Simulation summary

Li2NiO2 in P-3m1, no. 164; N12; largest local spin magnetic moment μ_spin: 1.447 Bohr magnetons
Mg2CuAs2O8 in P-1, no. 2; r2SCAN; largest local spin magnetic moment μ_spin: 0.700 Bohr magnetons
rutile vanadium(IV) oxide, (110) slab, 6.4 Å film; HSE06; largest local spin magnetic moment μ_spin: 0.876 Bohr magnetons
Sr2OTe in P4/nmm, no. 129, Bi(Te) center, 1 in 8; HSE06 (remark: doubtful: differences from other cells or methods may come from unequal k-meshes, smearings or other settings); largest local spin magnetic moment μ_spin: 0.340 Bohr magnetons
Ba3V2O8 (barium orthovanadate) in R-3m, no. 166, Zr(Ba) center (6-fold site), 8.33% Zr; r2SCAN+D3(BJ)-ATM (remark: doubtful: the cell's symmetry or starting geometry may have kept it from a lower structure); largest local spin magnetic moment μ_spin: 0.222 Bohr magnetons
Cs4RuO4 in I4/m, (100) surface, 12.8 Å film; HISS (remark: not the ground state); largest local spin magnetic moment μ_spin: 1.230 Bohr magnetons
FeTeO3F in P2_1/c, no. 14, (001) slab, 12.3 Å film; HSE12s (remark: not the ground state); largest local spin magnetic moment μ_spin: 4.205 Bohr magnetons
NdRh2Ge2 in I4/mmm, no. 139, (100) slab, 8.2 Å film; PBEsol; largest local spin magnetic moment μ_spin: 3.437 Bohr magnetons
TlSe-type InGaTe2 in I4/mcm, Ni substituting for In, 1 in 8; r2SCAN (remark: doubtful); largest local spin magnetic moment μ_spin: 1.067 Bohr magnetons
AmCl3 in P63/m, (0001) surface, 4.1 Å film; r2SCAN; largest local spin magnetic moment μ_spin: 6.031 Bohr magnetons
orthorhombic perovskite barium metatitanate, Cd(Ti) center, 25% Cd; LDA; largest local spin magnetic moment μ_spin: 0.006 Bohr magnetons
cesium sodium iron chloride double perovskite in Fm-3m, no. 225; mBEEF; largest local spin magnetic moment μ_spin: 4.042 Bohr magnetons [experimental value: ordered moment = 3.4 μB (for Fe, 1.5 K, neutron powder diffraction)]